With optB88-vdW, we obtain for FeB-type TiSi (-2.25% biaxial strain in the (001) plane, other dimensions held) a near-Fermi-level density of states (DOS, window half-width ≈ 0.2 eV) of 0.308 states/eV per atom.
With rVV10, we obtain for PdTe2 [#205] (remark: without LO-TO splitting) a highest phonon wavenumber at q = 0 (without LO–TO splitting) of 146 cm⁻¹.
Calculations on MnNiF4 [#65] with GGA-PBEsol (remark: doubtful) yield a direction-averaged hole mass mh (harmonic mean) of 2.712 m0.
Calculations on Na3BaLuSe4 [#215] with AM05 yield an electron effective mass of 0.33 m0.
Calculations on InAlZnO4 [#160] with GGA-PBEsol yield a static relative permittivity of 9.9.
Calculations on ordered Mg0.5Zn0.5Si0.5Ge0.5O3 [#146] (-3% biaxial strain in the (0001) plane) with HSE06 yield a theoretical direct band gap of 5.724 eV.
With GGA-PBE, we obtain for KIr4O8 [#87] (-3% biaxial strain in the (001) plane, other dimensions held) a near-Fermi-level density of states (DOS, window half-width ≈ 0.4 eV) of 0.499 states/eV per atom and a mean in-plane normal stress in the tension-positive convention of -7.772 GPa.
Calculations on wurtzite SnC (-0.75% biaxial strain in the (0001) plane) with GGA-PBE yield a theoretical E_gap of 0.83 eV.
With GGA-PBEsol, we obtain for AgCu5Sn2 [#6] (+1% biaxial strain in the (100) plane) a longest center-to-vertex distance in the Sn coordination polyhedron of 3.008 Å and a (100) out-of-plane strain of -1.307 %.
With GGA-PBEsol, we obtain for CaZrCo4Si4 [#12] (-2.25% uniaxial strain along [010], other dimensions held) (remark: doubtful: the average over energy may be far from the value at the Fermi level itself, and can even change the other way) a near-Fermi-level density of states (DOS, window half-width ≈ 0.2 eV) of 0.533 states/eV per atom.
With PBE+D3(BJ), we obtain for W3ReS8 [Pmm2] a near-Fermi-level density of states (DOS, window half-width ≈ 0.4 eV) of 0.223 states/eV per atom.
Calculations on ordered AlP0.6As0.4 [#119] (-2.25% biaxial strain in the (110) plane) with r²SCAN yield a theoretical E_gap of 1.60 eV.
With EAM (force field), we obtain for TaW [#65] (-3% uniaxial strain along [010]) a frequency of the lowest Γ-point optical mode (negative values denote imaginary frequencies) of 103.8 cm⁻¹.
With Stillinger-Weber (force field), we obtain for ordered Hg0.5Zn0.5Se [#156] an elastic tensor component C44 of 17.42 GPa, a νH of 0.331, a speed of sound (longitudinal, polycrystalline) of 3.573 km s⁻¹, a transverse sound velocity vt of the polycrystalline aggregate of 1.798 km s⁻¹ and a ΘD (elastic) of 204.5 K.
With r²SCAN, we obtain for ordered AlP0.8As0.2 [#82] (-3% biaxial strain in the (001) plane) a cell volume per atom of 20.3 Å³ per atom.
Calculations on ordered BaPd2P0.5As1.5 [#99] with vdW-DF-cx (remark: doubtful) yield a near-Fermi-level density of states (DOS, window half-width ≈ 0.2 eV) of 0.394 states/eV per atom.
With GGA-PBE, we obtain for MgCuPCl [#25] a lattice parameter a of 3.503 Å, a unit-cell parameter b of 4.264 Å, a lattice parameter c of 6.121 Å, a mass density of 2.802 g cm⁻³, an average nearest-neighbor distance of 2.330 Å and a d_min(Mg–first shell) of 2.447 Å.
With GGA-PBEsol, we obtain for Au2O3 [#43] (+2.4% uniaxial strain along [001]) a cell volume per atom of 13.3 Å³ per atom. Measurements on unstrained Au2O3 (Fdd2) find a volume of 12.95 Å³/atom (diffraction).
Calculations on CuCoO2 [P4/mmm] with GGA-PBE (remark: not the ground state) yield a mass density of 6.643 g cm⁻³, an average nearest-neighbor distance of 2.046 Å, a lattice parameter a of 2.894 Å, a lattice parameter c of 4.611 Å and a ⟨d⟩ from the Co site to its 4 NNs of 2.046 Å.
Calculations on NiAg4 [C2/m] with LDA yield an E_f of 0.16 eV atom⁻¹.
With GGA-PBEsol, we obtain for BaSrTa2O6 [P4/mmm] (+1.6% uniaxial strain along [100]) a theoretical E_gap of 0.00 eV.
With revPBE+D3(BJ), we obtain for Si4GeCSn2 [#8] (+1.5% biaxial strain in the (001) plane, other dimensions held) a near-Fermi-level density of states (DOS, window half-width ≈ 0.2 eV) of 0.103 states/eV per atom.
Calculations on ordered Mg0.5Zn0.5O [#156] with HSE03 yield a theoretical E_gap of 3.06 eV. When Mg0.5Zn0.5O (alloy) is measured, the band gap is 4.5 eV (film, metastable solid solution).
Calculations on RuPbS4 [#65] (at 2.5 GPa) with GGA-PBEsol yield a cell volume per atom of 20.8 Å³ per atom.
Calculations on ordered Sn0.5Ge0.5 [#166] (-4.5% biaxial strain in the (11-20) plane) with MS2 yield a near-Fermi-level density of states (DOS, window half-width ≈ 0.2 eV) of 0.181 states/eV per atom and an average Fermi velocity of 4.794 10⁵ m/s.
With GGA-PBE, we obtain for HfSn2GeO8 [Cm] a cell volume per atom of 13.4 Å³ per atom.
With PW91, we obtain for BiAlO3 [#160] (-0.75% uniaxial strain along [11-20]) a theoretical direct band gap of 2.936 eV.
Calculations on VO2 [#141] with GGA-PBE yield a frequency of the lowest Γ-point optical mode (negative values denote imaginary frequencies) of 81.91 cm⁻¹.
With GGA-PBEsol, we obtain for ordered ZnS0.5Se0.5 [#115] (-1.5% uniaxial strain along [100]) a theoretical E_gap of 1.49 eV.
Calculations on CdZn3S4 [P3m1] with PET-MAD-S 1.6+D3(BJ) (machine-learned potential) yield a cell volume per atom of 20.6 Å³ per atom.
Calculations on FeB [#62] (+1% uniaxial strain along [001], other dimensions held) with MACE-MPA-0 (machine-learned potential) yield a strain energy Es of 1.118 meV/atom and a longitudinal stress in uniaxial tension (+) or compression (−) of 4.520 GPa.
With r²SCAN, we obtain for ZrSiC2 [P3m1] an E_f of -0.16 eV atom⁻¹.